Computed values

According to vdW-DF-cx, rubidium metaborate (RbBO2) in R-3c, no. 167 has a ΔEf of -2.3 eV atom⁻¹. In experiments on it, the formation enthalpy is -971 kJ/mol (298 K).
According to r2SCANh, SnTl2S3 in C2/m, no. 12 has a ΔEf of -0.5 eV atom⁻¹.
According to PBEsol, RbBa2P5O15 in Pc has a ΔEf of -2.5 eV atom⁻¹.
At the r2SCAN+D3 level, NaCrSi2O6 in C2/c shows a ΔEf of -2.8 eV atom⁻¹.
According to PBEsol, Sc2ZnS4 in Fd-3m, no. 227 has a ΔEf of -1.6 eV atom⁻¹.
At the revPBE level, A15 AuZr3 shows a ΔEf of -0.3 eV atom⁻¹.
According to PBE0, rhodochrosite (manganese(II) carbonate) has a ΔEf of -1.8 eV atom⁻¹. Experiment gives it a formation enthalpy of -891.91 kJ/mol.
According to optB86b-vdW, Re3B in Cmcm, no. 63 has a ΔEf of -0.2 eV atom⁻¹.
According to PET-OMATPES (a learned potential that was trained on r2SCAN), at its own relaxed structure and not DFT's, selenium(IV) oxide (SeO2) in P42/mbc, no. 135 has a ΔEf of -0.7 eV atom⁻¹. As measured, SeO2 (P42/mbc) has a formation enthalpy of -225.1 kJ/mol (298 K).
At the vdW-DF2 level, titanium tin carbide MAX phase shows a ΔEf of -0.5 eV atom⁻¹.
At the r2SCAN level, boron carbide (B4C) in Cm, no. 8 shows a ΔEf of -0.1 eV atom⁻¹. Experimentally, B4C (R-3m) has a formation enthalpy of -17.1 kcal/mol (298 K).
According to rVV10, MnPd in Pm-3m has a ΔEf of -0.2 eV atom⁻¹.
According to PBEsol, potassium sulphide (K2S) in Fm-3m, no. 225 has a ΔEf of -1.1 eV atom⁻¹. When it is measured, the formation enthalpy is -380.6 kJ/mol (powder, 298.15 K, National Bureau of Standards selected value from evaluated thermochemical measurements).
According to r2SCANh, In3CuK2Se6 in C2/c, no. 15 has a ΔEf of -1.0 eV atom⁻¹.
According to BEEF-vdW, aluminium iodide (AlI3) in P21/c, no. 14 has a ΔEf of -0.7 eV atom⁻¹. Experiment gives it a formation enthalpy of -313.8 kJ/mol (298 K).
According to BEEF-vdW, cubic perovskite calcium zirconium oxide has a ΔEf of -3.2 eV atom⁻¹. Experimentally, CaZrO3 (Pnma) has a formation enthalpy of -1766.9 kJ/mol, or -3.6625 eV/atom (298 K).